Calculated properties

- D019 ZrNi₃ (space group P6₃/mmc): r2SCAN net magnetization 0.00 Bohr magnetons per atom
- GaN/Al₀.₆₂₅In₀.₃₇₅N heterostructure on a (101̄0) GaN substrate: HSE06 + spin-orbit coupling calculated Eg(GaN) 3.22 eV, calculated Eg(In₀.₃₇₅Al₀.₆₂₅N) 2.91 eV
- zinc-blende ZnSe: r2SCAN+rVV10 formation energy per atom -0.83 eV per atom; vs measured: formation enthalpy = -163 kJ/mol
- a-Y₀.₇In₀.₃O₁.₅/4H-SiC gate stack: dielectric-dependent PBE0 (remark: a learned potential made the glass) calculated insulator band gap 4.62 eV
- hexagonal Ti₃Se₄(101̄0) with a bcc Na(110) overlayer: r2SCAN+rVV10 work of interfacial separation 1.06 J m⁻², minimum atom–atom distance between film and substrate 2.87 Å, V_CPD -1.67 eV
- cubic SrTiO3 (space group Pm-3m): HSE06 calculated VBM–CBM gap 3.34 eV; vs measured: band gap = 3.3 eV (perovskite)
- scheelite-type SrZnF₄(001) with a tetragonal MoSi₂(110) overlayer, lattice match 2: r2SCAN+rVV10 (remark: this method failed a lab check: work of separation) work of interfacial separation 0.753 J m⁻²
- PtTe2 on WSTe: HSE06 with r2SCAN's spin-orbit shift calculated Eg(WSTe) 1.65 eV, calculated Eg(PtTe₂) 0.646 eV
- InP₀.₈₁₂₅As₀.₁₈₇₅/Al₀.₃₁₂₅In₀.₆₈₇₅As heterostructure on a (001) InP substrate: HSE06 + spin-orbit coupling conduction-band offset (Al0.3125In0.6875As minus InP0.8125As0.1875) 0.0568 eV, valence-band offset (InP0.8125As0.1875 minus Al0.3125In0.6875As) -0.220 eV, calculated Eg(InAs₀.₁₈₇₅P₀.₈₁₂₅) 1.17 eV, calculated Eg(In₀.₆₈₇₅Al₀.₃₁₂₅As) 1.00 eV
- fcc Ac(100) with a perovskite Ti₃AlC(100) overlayer: r2SCAN+rVV10 work of interfacial separation 2.12 J m⁻², minimum atom–atom distance between film and substrate 2.62 Å, V_CPD 1.78 eV
- tetragonal XeIF₇(112)/cubic CdS(110): r2SCAN+rVV10 with HSE06 band edges valence-band offset (XeIF₇ minus CdS) -2.92 eV, conduction-band offset (XeIF₇ minus CdS) -0.336 eV
- GaP₀.₁₂₅As₀.₈₇₅/GaAs heterostructure on a (110) GaAs substrate: HSE06 + spin-orbit coupling conduction-band offset (GaAs minus GaP0.125As0.875) -0.0475 eV, valence-band offset (GaP0.125As0.875 minus GaAs) -0.0348 eV, calculated Eg(GaAs₀.₈₇₅P₀.₁₂₅) 1.39 eV, calculated Eg(GaAs) 1.30 eV
- cubic CoAl₂O₄(111) with an orthorhombic Ca₂SnO₄(010) overlayer: r2SCAN+rVV10 work of interfacial separation 1.82 J m⁻², minimum atom–atom distance between film and substrate 1.82 Å, dipole potential step across the interface -1.69 eV
- I4/mmm Pt2Si(112) on I41/amd HfSiO4(101): r2SCAN+rVV10 (remark: this method failed a lab check: work of separation) work of interfacial separation 1.14 J m⁻²
- fcc Au(111) on top of cubic BeSe(110): r2SCAN+rVV10 with HSE06 band edges (remark: this method failed a lab check: a barrier's change between two metals on one substrate) φBn 1.85 eV, φBp 1.49 eV
- rutile IrO₂(110) on top of cubic Ge(100): r2SCAN+rVV10 with HSE06 band edges (remark: this method failed a lab check: a barrier's change between two metals on one substrate) φBn 0.641 eV, φBp 0.0298 eV
- β-Ga₁.₇₅Al₀.₂₅O₃/β-Ga₂O₃ heterostructure on a (010) β-AlIn₀.₅Ga₀.₅O₃ substrate: a dielectric-dependent hybrid + spin-orbit coupling conduction-band offset (β-Ga2O3 minus β-Ga1.75Al0.25O3) -0.229 eV, calculated Eg(β-Ga1.75Al0.25O3) 5.13 eV, calculated Eg(β-Ga₂O₃) 4.93 eV
- tetragonal BaAl₂Te₄(100) with a fcc Cu(111) overlayer: r2SCAN+rVV10 (remark: this method failed a lab check: work of separation) work of interfacial separation 0.717 J m⁻²
- cubic ZrO₂(111) with a C49 ZrSi₂(010) overlayer: r2SCAN+rVV10 (remark: this method failed a lab check: work of separation) work of interfacial separation 1.64 J m⁻²
- TiNiCu (space group I4mm): r2SCAN V/N 12.6 A^3/atom
- F-43m AlP(110) on F-43m GaAs(110): r2SCAN+rVV10 with HSE06 band edges valence-band offset (AlP minus GaAs) -1.29 eV, conduction-band offset (AlP minus GaAs) -0.335 eV
- AlAs/Ga₀.₅₆₂₅Al₀.₄₃₇₅As heterostructure on a (001) GaAs substrate: HSE06 + spin-orbit coupling conduction-band offset (Ga0.5625Al0.4375As minus AlAs) 0.278 eV, valence-band offset (AlAs minus Ga0.5625Al0.4375As) -0.334 eV, calculated Eg(AlAs) 1.97 eV, calculated Eg(Al₀.₄₃₇₅Ga₀.₅₆₂₅As) 1.92 eV
- P63/mcm Hf5Al3N(10-10) on F-43m ThNiSn(110): r2SCAN+rVV10 (remark: this method failed a lab check: work of separation) work of interfacial separation 2.92 J m⁻²
- hexagonal InN(112̄0)/tetragonal Bi₂O₂Se(101): r2SCAN+rVV10 with HSE06 band edges valence-band offset (InN minus Bi₂O₂Se) -0.357 eV, conduction-band offset (InN minus Bi₂O₂Se) -0.621 eV